First-principles data

Li2GeO3 (Cmc21) | mBJ | computed direct gap Eg,dir 5.945 eV; vs experiment: optical gap = 6.0 eV
calcium tetraborate (Cmcm) | mTASK | computed direct gap Eg,dir 9.552 eV
Na2UF8 (I4/mmm) | LAK | computed direct gap Eg,dir 3.357 eV
La1 O1 Sc1 Se2 (P4/nmm) | r2SCAN meta-GGA | computed direct gap Eg,dir 0.319 eV
silver hexafluorotitanate (P3̄1m) | DFT-LDA | computed direct gap Eg,dir 2.462 eV
Cs2 F6 Li1 Rh1 (Fm3̄m) | rSCAN | computed direct gap Eg,dir 2.325 eV
Ca2 Hg1 O3 (P3̄m1) | r2SCAN meta-GGA | computed direct gap Eg,dir 1.904 eV
Cd2 Pb2 Se1 Te3 (Amm2) | HSE06 hybrid DFT | computed direct gap Eg,dir 1.535 eV | median optical transition energy 4.211 eV